Simulation summary

DFT-LDA gives SeO2 (No. 26) a mean atomic volume of 13 A^3/atom. Measurements on SeO2 (P42/mbc) find a volume of 14.65 Å³/atom (173 K, diffraction).
r2SCAN+D4 gives C28H18N2O2 (No. 14) (P = 6 GPa) a mean atomic volume of 8 A^3/atom. Experimentally, C28H18N2O2 (P21/c) at ambient pressure has a volume of 9.75 Å³/atom (296 K, diffraction).
r2SCAN+SOC gives HfZrInAl (P4mm) a mean atomic volume of 20 A^3/atom.
DFT (PBEsol) gives ScPd2Li (No. 225) a mean atomic volume of 15 A^3/atom.
hybrid DFT (HSE06) gives Zr4Pt4SnGeSi2 (No. 6) a mean atomic volume of 20 A^3/atom.
DFT (r2SCAN) gives YMnFeGe2 (No. 119) (remark: doubtful) a mean atomic volume of 17 A^3/atom.
vdW-DF-C09 gives KAgCl3 (No. 167) (initialized in the R3c phase) a mean atomic volume of 25 A^3/atom.
MACE-MPA-0+D3(BJ) (machine-learned potential) gives Cs3TcO4 (No. 121) a mean atomic volume of 24 A^3/atom.
MACE-MPA-0 (machine-learned potential) gives UAuCu4 (No. 216) ([001] axis strained uniaxially by +0.8%) (remark: not the ground state) a mean atomic volume of 15 A^3/atom.
DFT (PBEsol) gives WAs (No. 63) a mean atomic volume of 16 A^3/atom.
DFT (r2SCAN) predicts that In3GaPAs3 (No. 156) (ε_biax = -1.5% in the (0001) plane) has a mean atomic volume of 26 A^3/atom.
r2SCAN+rVV10 gives C4H2N2Te4 (No. 14) (P = 4.5 GPa) (remark: doubtful: it relaxed to a cell whose proportions differ from the given one's by over 8%) a mean atomic volume of 15 A^3/atom.
DFT (PBEsol) gives Na2CuCl3 (No. 139) a mean atomic volume of 20 A^3/atom.
DFT (r2SCAN) predicts that hexagonal close-packed Al (remark: doubtful: the k-mesh, or the interpolation on it, may be too coarse) has a mean atomic volume of 16 A^3/atom. Experiment gives Al (Fm-3m) a volume of 16.60 Å³/atom (diffraction).
PET-OMAD-S (machine-learned potential) gives vacancy-ordered double perovskite Rb2SeBr6 (P = 2 GPa) a mean atomic volume of 29 A^3/atom.
SG4 predicts that LuPt2Al2 (No. 129) has a mean atomic volume of 18 A^3/atom.
PET-OMat-S (machine-learned potential) gives BSiSbN4 (R3) a mean atomic volume of 15 A^3/atom.
DFT (PBEsol) predicts that PtCuPTe2 (No. 36) (ε_biax = -2% in the (100) plane) has a mean atomic volume of 21 A^3/atom.
DFT (r2SCAN) gives Al4B2As5Sb (No. 156) a mean atomic volume of 21 A^3/atom.
MACE-MPA-0 (machine-learned potential) gives LaV2Si2C (No. 123) a mean atomic volume of 16 A^3/atom.
MACE-MPA-0 (machine-learned potential) predicts that LiSb3O4Br2 (No. 38) (ε_biax = +2% in the (100) plane) has a mean atomic volume of 19 A^3/atom.
MACE-MPA-0 (machine-learned potential) predicts that Mn2Ir (C2/m) (at 6 GPa) has a mean atomic volume of 12 A^3/atom.
rev-vdW-DF2 predicts that PdS2Br6 (No. 2) (P = 4 GPa) has a mean atomic volume of 24 A^3/atom.
DFT (r2SCAN) gives Ta4P5 (I4/m) a mean atomic volume of 17 A^3/atom.